Calculated properties

formula  symmetry  system  method  result  experimental value
C3H5Cl5NNb  Pna21  -  PET-MAD-S 1.6+D3(BJ) (machine-learned potential)  volume 17 Å³/atom  volume = 18.20 Å³/atom (293 K, diffraction)
VMnSe3  P21/m, No. 11  -  rVV10  formation energy -0.5 eV/atom  -
Ga4PAsSb2  I-42m, No. 121  -  GW (G₀W₀@HSE06)  calculated smallest direct gap 1.283 eV  -
CuZr2AsP  P3m1, No. 156  under 7.5 GPa  r2SCAN+SOC  volume 16 Å³/atom  -
Cd6MgS7  R3m, No. 160  -0.75% (0001) biaxial strain  r2SCAN  mean electron effective mass 0.18 m_e  -
layered hexagonal MoMgN2  -  -  PBEsol  hole mass (harmonic mean over directions) 0.408 m_e  -
ZnLaHg4  Pmma, No. 51  -  PBEsol  formation energy -0.3 eV/atom  -
Bi2Se  P-3m1, No. 164  sheared by +1.5% between the [11-20] and [1-100] axes  HSE03  calculated band gap 0.0 eV  -